Computed values

cubic BaO<sub>3</sub>Zr (space group Pm-3m) | DFT-r2SCAN (remark: without LO-TO splitting) | ω<sub>max</sub>(Γ) 495 1/cm [measured: highest zone-centre phonon 516 cm⁻¹ (cubic perovskite, single crystal, infrared reflectivity with Kramers-Kronig analysis)]
Mo2CoBe3 (space group P63/mmc) | DFT-r2SCAN | rigidity modulus 144 GPa | Young modulus 352 GPa
orthorhombic As<sub>2</sub>Ge<sub>3</sub>Ti<sub>6</sub> (space group Ibam) | DFT-r2SCAN | rigidity modulus 88 GPa | Young modulus 219 GPa
orthorhombic Ge<sub>5</sub>Y<sub>2</sub> (space group Pmmn) | DFT-PBEsol | calculated density 6.33 g/cc | decomposition energy ΔE<sub>d</sub> (compound minus competing phases) 5 meV per atom | density of states at the Fermi energy 0.37 per eV per atom
orthorhombic AgAlCd<sub>2</sub>S<sub>4</sub> (space group Pmn2<sub>1</sub>) | DFT-HSE06 | calculated E<sub>gap</sub> 2.65 eV
orthorhombic Ge<sub>6</sub>Mg<sub>5</sub>Pr<sub>4</sub>(043) slab (space group Cmc2<sub>1</sub>) | DFT-r2SCAN | surface formation energy 1.07 J m-2
Hf2CuSi4 (space group Cmcm), (021) surface | DFT-r2SCAN | surface formation energy 1.87 J m-2
cubic GeO<sub>7</sub>V<sub>2</sub>(100) slab (space group Pa-3) | DFT-r2SCAN | surface formation energy 0.44 J m-2
monoclinic O<sub>4</sub>TeZn (space group P2<sub>1</sub>/c) | r²SCAN+rVV10 | average volume per atom 11.2 Å^3/atom
monoclinic CdMg<sub>2</sub>Te<sub>3</sub> (space group Cc) | HSE06 with spin-orbit coupling | calculated E<sub>gap</sub> 2.42 eV
Co (space group Fm-3m), (331) surface | DFT-r2SCAN | surface formation energy 2.72 J m-2 [measured: Co (Fm-3m): mean surface energy 2.282 J/m² (high temperature, near melting point)]
monoclinic O<sub>4</sub>Y<sub>2</sub> (space group C2/m) | DFT-r2SCAN | lattice thermal conductivity along the a axis at room temperature from the Boltzmann transport equation with r2SCAN 18.05 W m⁻¹ K⁻¹ | b-axis κ<sub>l</sub> at room temperature obtained by solving the BTE with the r²SCAN functional 18.31 W m⁻¹ K⁻¹ | c-axis lattice thermal conductivity at room temperature from the Boltzmann transport equation with r2SCAN 15.83 W m⁻¹ K⁻¹ | phonon mean-free-path at a normalised accumulated thermal conductivity of 0.5 at room temperature (Peierls–Boltzmann equation, r²SCAN) 42.1 nm | κ<sub>L</sub> (avg., isotopically pure, 300 K, r2SCAN-BTE) 17.49 W m⁻¹ K⁻¹ | Γ<sub>4ph</sub>/Γ<sub>total</sub> of heat-carrying phonons at room temperature (r2SCAN, BTE) 3.6 %
Tc2Al (space group I4/mmm), (107) surface | DFT-PBEsol | surface formation energy 3.07 J m-2
rhombohedral Ho<sub>2</sub>I<sub>2</sub>Sn (space group R-3m) | DFT-HSE06 (remark: 4f levels left out) | calculated lowest direct bandgap 0.84 eV | calculated E<sub>g</sub> (with SOC) 0.13 eV
RbSm3F10 (space group Fm-3m) | DFT-r2SCAN (remark: 4f moments left out) | magnetic moment per atom 0.00 μB/atom
orthorhombic AgBHg<sub>2</sub>S<sub>4</sub> (space group Pmn2<sub>1</sub>) | r²SCANh | magnetic moment per atom 0.00 μB/atom